Calculated properties

Crystal & Space group & System & Theory & Remark & Result & measured \\
\hline
Au₃Bi₂Sn & I4/mmm & - & HSE12s & - & volume 24.8 Å³ per atom & - \\
GeLaRu & P6₃/mmc & - & MS1 & - & density of states within about 0.2 eV of the Fermi level 0.706 states/eV per atom & - \\
Al₂N₅Sb₃ & I4̄m2 & - & DFT-LDA & - & calculated band gap 0.00 eV & - \\
MgLaAuGa & F-43m & - & PET-OMat-S (machine-learned potential) & - & volume 23.1 Å³ per atom & - \\
ordered In₀.₂₅Ga₀.₇₅P & P3m1 & ε_biax = -3.6% in the (101̄0) plane & DFT-LDA & - & energy relative to the unstrained cell 31.85 meV/atom; mean in-plane stress, positive in tension -6.826 GPa & - \\
O₈PSr₃V & R3m & - & r2SCAN meta-GGA & - & lowest optical phonon at the zone centre (negative if imaginary) -63.85 cm⁻¹ & - \\
CsRb₂Se₄Ta & I4̄2m & - & GW (G₀W₀@PBEsol) & - & calculated band gap 3.70 eV & - \\
Br₄FeLi & I4̄ & - & r2SCAN+rVV10 & doubtful: it relaxed to a cell whose proportions differ from the given one's by over 8% & net magnetic moment 0.83 μB per atom & - \\
chalcopyrite ZnGeP2 & I-42d & -1.5% biaxial strain in the (001) plane & r2SCAN meta-GGA & - & calculated smallest direct gap 1.747 eV & unstrained ZnGeP2 (chalcopyrite, I-42d): smallest direct gap = 2.34 eV (298 K, at Gamma) \\
MgO & Fm-3m & - & AFQMC & - & volume 9.3 Å³ per atom & volume = 9.34 Å³/atom (296 K, diffraction) \\
LaNaTe₂ & R3̄m & - & DFT (PBEsol) & - & elastic Debye temperature 181.5 K & - \\
cyclohexaselenium (Se) & - & under 2 GPa & r2SCAN+D3(BJ) & - & lowest optical phonon at the zone centre (negative if imaginary) 85.04 cm⁻¹ & - \\
CuPd2Sn & Fm-3m & - & HISS+SOC & - & density of states within about 0.2 eV of the Fermi level 0.286 states/eV per atom; mean Fermi velocity 12.23 10⁵ m/s & - \\
ordered Cd₀.₅Hg₀.₂₅Mg₀.₂₅S & Pmm2 & - & DFT (PBEsol) & - & shear modulus (Hill average) 17.20 GPa; Young's modulus (Hill average) 47.08 GPa; Poisson's ratio (Hill average) 0.369; longitudinal speed of sound in a polycrystal 4.093 km/s; transverse speed of sound in a polycrystal 1.866 km/s & - \\
rock-salt NZr & Fm3̄m & +2.25% shear deformation between [001] and [110] & HSE06 hybrid DFT & - & calculated band gap 0.00 eV & unstrained NZr (NaCl type, Fm-3m): band gap = 0 eV (a metal, no gap) \\
BaBi₂O₂S₃Sr & Cm & - & HSE12s & doubtful & mean electron effective mass 0.44 electron masses & - \\
Ga₂InP₃ & I4̄m2 & - & DFT (PBEsol) & - & volume 21.8 Å³ per atom & - \\
BCu₂InSe₂Te₂ & P1 & - & HSE06 hybrid DFT & - & density 5.927 g/cm³; mean distance to the nearest neighbour 2.299 Å; lattice constant a 5.751 Å; lattice constant b 5.763 Å; lattice constant c 6.887 Å; mean distance from Se to its nearest neighbour 2.083 Å & - \\
AlMg₂Sc & P4/mmm & - & rVV10 & - & lowest optical phonon at the zone centre (negative if imaginary) 190.1 cm⁻¹ & - \\
AlPdYZn₂ & Imm2 & - & HSEsol & - & density of states within about 0.2 eV of the Fermi level 0.434 states/eV per atom; shear modulus (Hill average) 29.05 GPa; Young's modulus (Hill average) 79.06 GPa; Poisson's ratio (Hill average) 0.361; longitudinal speed of sound in a polycrystal 4.518 km/s; transverse speed of sound in a polycrystal 2.108 km/s & - \\
ordered Sn₀.₅Ge₀.₅As & I4̄2d & using the ZnGeAs₂ cell parameters & PET-OMAD-S (machine-learned potential) & without LO-TO splitting & highest zone-center phonon frequency 283 cm⁻¹ & - \\
CdCuZr & P6̄m2 & - & MACE-MPA-0 (machine-learned potential) & - & lowest optical phonon at the zone centre (negative if imaginary) 49.85 cm⁻¹ & - \\
PtSnS4 & C2/m & - & r2SCAN+D3(BJ) & - & highest zone-centre vibration of the computed cell 346.0 cm⁻¹ & - \\
AgAlS₄Si & I4̄ & +1% (001) biaxial strain, out-of-plane dimension fixed & N12 & without LO-TO splitting & highest zone-center phonon frequency 527 cm⁻¹ & - \\
Cd₂MgSe₆Zn₃ & P3m1 & - & DFT (PBEsol) & - & lowest optical phonon at the zone centre (negative if imaginary) 24.67 cm⁻¹ & - \\
Cu2HgO3 & R-3m & - & DFT-LDA & - & volume 11.1 Å³ per atom & - \\
Sn2PbO6 & Cm & - & DFT (PBEsol) & - & longitudinal speed of sound in a polycrystal 4.692 km/s; transverse speed of sound in a polycrystal 2.310 km/s; elastic Debye temperature 324.3 K & - \\
GdRu₂ & Fd3̄m & using the GdFe₂ cell parameters & DFT (PBEsol) & - & net magnetic moment 0.00 μB per atom & unstrained GdRu2 (MgZn2 type, P63/mmc): saturation moment per atom = 2.1 μB (0 K) \\
SrCa2As2 & P-3m1 & - & HSE06 hybrid DFT & - & calculated band gap 2.19 eV & - \\
Ca₃Cu₂ & Immm & - & HSE06 hybrid DFT & - & volume 28.4 Å³ per atom & - \\
InNb₅ & P4/mmm & +3.6% (001) biaxial strain, out-of-plane dimension fixed & HSE06 hybrid DFT & - & calculated band gap 0.00 eV & - \\
Cd3Zn4Se7 & R3m & - & HSE06 hybrid DFT & - & calculated smallest direct gap 1.694 eV; hole mass (harmonic mean over directions) 0.377 m_e & - \\